Simulation summary

* β-trisilicon tetranitride, neutral missing Si atom, 28 atoms/cell: DFT (r2SCAN) average outward breathing displacement of the defect's nearest neighbours 0.132 Å, displacement d_max of the most displaced host atom 0.219 Å
* Si3Ge (P-4m2): PET-OMat-S (machine-learned potential) mean atomic volume 21 Å³/atom
* C1 Si3 (#12): DFT-PBE average distance from C to its 4 nearest neighbors 1.986 Å
* BaCO3 (barium carbonate) (#160): PET-MAD-S 1.6 (machine-learned potential) mean atomic volume 15 Å³/atom; vs expt.: BaCO3 (Pnma): volume = 15.19 Å³/atom (diffraction)
* Co1 Ni1 Si4 (#166), Ni-site Cu, 1 out of 4: DFT-PBEsol lattice constant a 3.783 Å, unit-cell edge length c 18.57 Å, mean dopant-site bond length (CN = 8) 2.382 Å, per-atom volume change ΔV/V0 1.085 %
* GeSiO4 (C2): hybrid DFT (HSE06) computed Eg 6.0 eV
* ordered Sn0.5Si0.5O2(010) surface (#65), 12.9-Å-thick slab: DFT (LDA) (remark: doubtful: it includes the strain energy of another functional's geometry) surface formation energy 1.5 J/m²
* ordered Al0.25In0.125Ga0.625As (#8): DFT (r2SCAN) crystal density 4.944 g/cc, average nearest-neighbour interatomic distance 2.461 Å, lattice constant a 13.42 Å, b 4.048 Å, unit-cell edge length c 14.03 Å, β (conventional cell) 100.0 °
* Nb2Cr2CN (P21/m): DFT-PBEsol lattice constant a 6.083 Å, b 3.035 Å, unit-cell edge length c 7.220 Å, crystal density 7.869 g/cc, average nearest-neighbour interatomic distance 2.041 Å, β (conventional cell) 90.04 °
* C3 Pb1 Si2 (#186), C-site B (next to 1 Si), 1 out of 18: r²SCAN+rVV10 (remark: doubtful) total magnetic moment per cell 0.246 μ_B, maximum local spin moment 0.036 μ_B
* ordered Na0.5Li0.5H2N(010) surface (#43), 6.3-Å-thick slab: DFT-PBE (remark: doubtful: it includes the strain energy of another functional's geometry) surface formation energy 0.2 J/m²
* InI (indium monoiodide) (#63), ultrathin sheet, 2 monolayers: HSE06@PBE ionization potential 5.1 eV
* ordered InGa0.5Al0.5O3 (#146): DFT-PBEsol crystal density 6.587 g/cc, average nearest-neighbour interatomic distance 1.958 Å, lattice constant a 5.209 Å, unit-cell edge length c 13.59 Å, average distance from Ga to its 6 nearest neighbors 2.021 Å, average distance from In to its 6 nearest neighbors 2.188 Å
* Ba2Mn3As2O2 (I-4m2), Te substituting for As, 1 in 8: DFT-PBEsol (remark: doubtful: the average over energy may be far from the value at the Fermi level itself, and can even change the other way) spin polarisation of the electronic states near the Fermi level -15.62 %
* Cu2 La1 Sn2 (#129): DFT-PBEsol mean atomic volume 21 Å³/atom; vs expt.: volume = 20.94 Å³/atom (diffraction)
* OsO3 (osmium(VI) oxide) (#221): DFT (LDA) (remark: doubtful) density of states N(E) averaged over approximately EF ± 0.4 eV 0.367 states/eV per atom